rock salt indium mononitride [Fm-3m] by HSE06 (remark: without LO-TO splitting) => highest Γ-point phonon frequency 280 cm^-1; vs experiment: InN (F-43m): highest zone-centre phonon = 457 cm⁻¹ (film, Raman scattering)
lithium hydroselenide [Cc], +1.6% [001] uniaxial strain by optB88-vdW => volume 18 Å3/atom
lanthanum zirconium nitride (La2ZrN3) [P-3m1] by r²SCAN => volume 16 Å3/atom
rubidium thorium tin sulfide (Rb2ThSnS4) [P2/m] by r²SCAN => calculated band gap E_g 1.7 eV
ZnIn2S2Se2 [P1], external pressure of 8 GPa by PET-OMat-S+D3(BJ) (machine-learned potential) => lowest Γ-point phonon frequency excluding acoustic modes (imaginary reported as negative) 67.99 cm^-1
Ca2AuIn3 [Cm] by PBEsol => lowest Γ-point phonon frequency excluding acoustic modes (imaginary reported as negative) 56.80 cm^-1, total EPC strength λ 0.302, average distance an electron travels between collisions at 300 K 9.880 nm
MgAl2O4 [Cmcm], +1.5% uniaxial strain along [100] by PET-OMAD-S (machine-learned potential) => volume 9 Å3/atom; vs experiment: unstrained MgAl2O4 (Fd-3m): volume = 9.87 Å³/atom (diffraction)
TiPd2 intermetallic [I4/mmm] by LDA+SOC => density of states N(E) averaged over approximately E_F ± 0.2 eV 0.727 states/eV per atom, mean carrier speed at the Fermi energy 3.076 10⁵ m/s
CsAlC2S2O4 [P-1] by PBEsol (remark: doubtful) => m_e* 2.06 m_0
aluminum telluride (Al2Te5) [Cc], lattice fixed to that of In2Te5 by DD-RSH-CAM => calculated minimum direct band gap 1.486 eV
NaICl2 [C2/c], -1% biaxial strain in the (001) plane by r²SCAN => strain energy per atom 0.405 meV atom⁻¹, mean in-plane normal stress in the tension-positive convention -0.218 GPa
CuGaSeTe [Cc] by HISS => volume 24 Å3/atom
Cd2Zn4SeS5 [P1] by PBEsol => calculated band gap E_g 1.5 eV
CuGeP2 [I-42d], (001) in-plane biaxial strain of +1% by PBEsol (remark: without LO-TO splitting) => highest Γ-point phonon frequency 355 cm^-1
Nb5Mo3 intermetallic [P4/mmm], external pressure of 4.5 GPa by r²SCAN => a-axis lattice constant 3.211 Å, length of lattice vector c 12.91 Å, density 9.384 g/cc, mean nearest-neighbour (NN) spacing 2.755 Å, d_min(Mo–first shell) 2.745 Å, longest Mo–X distance (X = first-shell neighbor) 2.784 Å
lanthanum rhodium fluoride (LaRhF6) [R-3] by PBEsol => G_H 11.53 GPa, Hill-averaged Young's modulus 22.68 GPa, elastic modulus C11 18.13 GPa, elastic modulus C12 -8.43 GPa, elastic modulus C13 8.53 GPa
yttrium bismuth oxide (YBiO4) [P2/c] by LDA => m_e* 0.34 m_0
vanadium molybdenum germanide (VMoGe4) [C2/m] by r²SCAN+SOC => ΔH_f -0.1 eV per atom
cesium sodium cadmium sulfide (CsNaCdS2) [I-4m2] by LDA+U (remark: without LO-TO splitting) => highest Γ-point phonon frequency 301 cm^-1
Sc2SiGeSe6 [R3] by rVV10 (remark: doubtful: two programs disagree under rVV10) => directionally averaged hole effective mass (harmonic mean) 0.535 m_0
Cu3SbTe4 [C2/m] by HSE06 => calculated band gap E_g 0.0 eV
Sc3Ir2Sn3 intermetallic [P-62m] by PET-OMat-S (machine-learned potential) => G_H 52.66 GPa, Hill-averaged Young's modulus 134.6 GPa, elastic modulus C11 172.7 GPa, elastic modulus C12 80.50 GPa, elastic modulus C13 65.95 GPa, elastic modulus C33 144.9 GPa
LaScGa2 intermetallic [P4/mmm], under uniaxial strain of +1% in the [001] direction, other dimensions fixed by PET-MAD-S 1.6 (machine-learned potential) (remark: without LO-TO splitting) => highest Γ-point phonon frequency 185 cm^-1
tetragonal BaO2 [I4/mmm], +0.75% uniaxial strain along [110] by PBEsol (remark: without LO-TO splitting) => highest Γ-point phonon frequency 920 cm^-1; vs experiment: unstrained BaO2 (I4/mmm): highest zone-centre phonon = 843 cm⁻¹ (powder, Raman)